| Compound | Symmetry | Theory | Volume [Å³ per atom] | measured |
|---|---|---|---|---|
| GaGe2P | Pmm2 | HSE06 | 21.8 | - |
| manganese gallium oxide MnGaO3 | P-1 | r2SCAN | 10.9 | - |
| α-quartz GeO2 | - | r2SCAN | 13.6 | volume 13.53 Å³/atom (diffraction) |
| yttrium silver selenide YAgSe2 | P-421m | r2SCAN | 24.6 | - |